Simulation summary

formula	space group	system	theory	remark	result	expt.
NbCu₃S₂Te₂	#35	point defect Cl_Te, 1 in 8	DD-RSH-CAM	doubtful	computed maximum gap around the Fermi energy 1.236 eV	-
Pt₄SnS₇Se₃	#156	-	HSE06+D3(BJ)	-	computed maximum gap around the Fermi energy 0.320 eV; computed occupied-unoccupied gap 0.320 eV	-
Hf₃Sr₂O₈	#12	point defect P_O (site 2 of 3), 1 in 16	DD-RSH-CAM	doubtful	computed maximum gap around the Fermi energy 3.055 eV	-
gadolinium oxyorthosilicate	#14	-	HISS	-	computed maximum gap around the Fermi energy 7.197 eV; computed occupied-unoccupied gap 7.197 eV; highest spin magnetic moment among all atomic sites 6.933 μ_B	band gap = 5.95 eV (monoclinic, single crystal)
wurtzite cadmium telluride	#186	-	MS0	-	computed maximum gap around the Fermi energy 0.957 eV; computed occupied-unoccupied gap 0.957 eV	CdTe (P63mc): band gap = 1.47 eV (film, UV-Vis absorption)
t-hafnia	-	point defect Ir_Hf, 1 in 8	SCAN	doubtful	computed maximum gap around the Fermi energy 1.415 eV	undoped HfO2 (monoclinic, P21/c): band gap = 5.7 eV
MgCd2SeTe2	C2	P substituting for Se, 1 in 4	HSE06 hybrid DFT	-	computed maximum gap around the Fermi energy 1.283 eV; computed occupied-unoccupied gap 0.000 eV	-
PbCa₂I₆	#166	point defect V_I⁰ (site 1 of 3), 36-atom cell	HSE06+D3(BJ)	-	computed maximum gap around the Fermi energy 2.429 eV; computed occupied-unoccupied gap 0.670 eV; total spin magnetic moment of the cell 1 μ_B; highest spin magnetic moment among all atomic sites 0.041 μ_B	-